Simulation summary

- AlB12C6N10 (Amm2): r²SCAN G 85 GPa, E-modulus 205 GPa
- HfSnN2 (R-3m): r²SCAN G 76 GPa, E-modulus 196 GPa
- yttrium monosilicide (YSi) (Pnma): r²SCAN G 71 GPa, E-modulus 171 GPa
- Zr7N8 (Fmm2): DFT-LDA G 146 GPa, E-modulus 364 GPa
- B2 ruthenium monoaluminide (Pm-3m): GGA-PBEsol G 115 GPa, E-modulus 294 GPa [lab value: shear modulus = 106 GPa (polycrystal, experimental column of Table 8), Young's modulus = 267 GPa]
- Hg2Be2AuAlTe6 (C2): r²SCAN+rVV10 G 22 GPa, E-modulus 59 GPa
- Ca5Ag3 (I4/mcm): r²SCAN+rVV10 G 14 GPa, E-modulus 36 GPa
- ordered Sn0.5Ge0.25Si0.25 (I-42d): r²SCAN G 39 GPa, E-modulus 97 GPa
- arsenic dioxide (AsO2) (C2/c): r²SCAN+rVV10 G 109 GPa, E-modulus 261 GPa
- Ba3Ag2O5 (Cmcm): r²SCAN G 38 GPa, E-modulus 98 GPa
- Ni2IrPt (R-3m): r²SCAN G 112 GPa, E-modulus 292 GPa
- orthorhombic caesium lead chloride (Pnma): r²SCAN+rVV10 G 8 GPa, E-modulus 21 GPa [lab value: CsPbCl3 (cubic perovskite, Pm-3m): shear modulus = 5.67 GPa (323 K, Hill average of single-crystal constants, pulse ultrasonic elastic constants)]
- rutile chromium(IV) oxide: GGA-PBEsol G 120 GPa, E-modulus 313 GPa
- LiAgMg2Pd(PO4)2(SO4) (C2/c): r²SCAN+rVV10 G 51 GPa, E-modulus 132 GPa
- Bi3Mn2SbSeS7 (Cm): r²SCAN+rVV10 G 18 GPa, E-modulus 46 GPa
- rosiaite (lead metaantimonate): r²SCAN G 48 GPa, E-modulus 124 GPa
- Ba5Al12SnO24 (P3): r²SCAN G 40 GPa, E-modulus 103 GPa
- Ti3InGaB4 (Pmn2_1): GGA-PBEsol G 87 GPa, E-modulus 221 GPa
- CsCl-type LaCd (Pm-3m): r²SCAN G 18 GPa, E-modulus 49 GPa
- Ba3SnTe5 (I4/mcm): r²SCAN+rVV10 G 14 GPa, E-modulus 37 GPa
- Ba3Ir2O9 (R-3m): r²SCAN G 55 GPa, E-modulus 140 GPa
- Sc4Ta3C7 (R-3m): GGA-PBEsol G 165 GPa, E-modulus 401 GPa
- Lu4Hf2C5 (C2/m): r²SCAN G 101 GPa, E-modulus 241 GPa
- PbNiO2 (Imma): r²SCAN G 37 GPa, E-modulus 100 GPa
- Li2Zn3S4 (P-42m): r²SCAN G 34 GPa, E-modulus 86 GPa
- UHf3C4 (R-3m): r²SCAN G 152 GPa, E-modulus 373 GPa
- Co7AuAs16O48 (C2/m): r²SCAN+U G 75 GPa, E-modulus 195 GPa
- Ca3VO4 (Pm-3m): r²SCAN+U G 89 GPa, E-modulus 216 GPa
- Sc2GeS (R-3m): r²SCAN G 52 GPa, E-modulus 129 GPa
- Bi4B6O15 (C2/c): r²SCAN G 66 GPa, E-modulus 170 GPa
- RhIrGe2 (Pmn2_1): DFT-LDA G 65 GPa, E-modulus 175 GPa
- KCuHfSe3 (P2_1/m): r²SCAN G 21 GPa, E-modulus 52 GPa